## CrTaTe4 (P2/m), antiferromagnetic order between adjacent (100) planes
rev-vdW-DF2 results
net magnetization: 0.00 μ_B/atom

## Ti2NiAl5 (P2), pressure: 8 GPa
PBEsol results
lattice parameter a: 4.624 Å
b-axis lattice constant: 5.443 Å
lattice parameter c: 4.701 Å
theoretical density: 4.252 g/cm³
average nearest-neighbor distance: 2.614 Å
minimum first-shell distance around Ti: 2.590 Å

## AgAuCuSn (P3m1)
PET-OMAD-S (machine-learned potential) results
single-crystal elastic constant C11: 91.65 GPa
single-crystal elastic constant C12: 97.06 GPa
single-crystal elastic constant C13: 77.84 GPa
single-crystal elastic constant C33: 151.8 GPa
single-crystal elastic constant C44: 29.49 GPa

## BaSrOS (P4/mmm)
MACE-MPA-0+D3(BJ) (machine-learned potential) results
average volume per atom: 24.7 Å³/atom

## ferroelectric LiTaO3
PBE results
computed bandgap energy: 3.67 eV
expt.: band gap = 4.5 eV (UV absorption edge)

## LaFe5Sn (P63/mmc)
PBE results
maximum spin magnetic moment on a single atom: 2.500 μ_B

## B1 TaC
SevenNet-l3i5 (machine-learned potential) results
formation energy per atom: -0.63 eV atom⁻¹
expt.: formation enthalpy = -143.6 kJ/mol (298 K)

## BaAl2ZrO6 (P4/mmm), pressure: 10 GPa
PBEsol results
lattice parameter a: 3.691 Å
lattice parameter c: 7.340 Å
theoretical density: 6.286 g/cm³
average nearest-neighbor distance: 1.972 Å
minimum first-shell distance around O: 1.791 Å
longest O bond length in the first coordination shell: 1.879 Å